DFT results

Compound; Space group; Case; experiment; Theory; Remark; Highest optical phonon frequency at Γ [1/cm]
zinc-blende AlP; -; biaxial ε_∥ = +0.5%, (001) plane; unstrained AlP (zincblende, F-43m): zone-centre TO phonon = 439.4 cm⁻¹ (single crystal); PBEsol; without LO-TO splitting; 433
TiTaCu2; Pmmm; -; -; PET-OMat-S (machine-learned potential); without LO-TO splitting; 245
BV2; P-3m1; -; -; PET-OMAD-S (machine-learned potential); without LO-TO splitting; 651
BaSe3; P-42_1m; -; -; PBEsol; without LO-TO splitting; 243
HfVMoC2; R3m; -; -; PBEsol; without LO-TO splitting; 674
rutile MgF2; P42/mnm; at 6 GPa; MgF2 (P42/mnm) at ambient pressure: highest zone-centre phonon = 515 cm⁻¹ (polarized Raman scattering at room temperature); PBEsol; without LO-TO splitting; 549
RuIrAgCu; P3m1; -; -; r2SCAN; without LO-TO splitting; 254
KNa2Sb; Fm-3m; pressure: 6 GPa; -; PBEsol; without LO-TO splitting; 191
TiMoN; R3m; -; -; MACE-MPA-0 (machine-learned potential); without LO-TO splitting; 492
B2 RuZr; Pm-3m; -; -; PBEsol; without LO-TO splitting; 192
Mo2AsP; P-6m2; -; -; PET-OMAD-S (machine-learned potential); without LO-TO splitting; 416
NbFeSb half-Heusler; -; -; -; r2SCAN; without LO-TO splitting; 266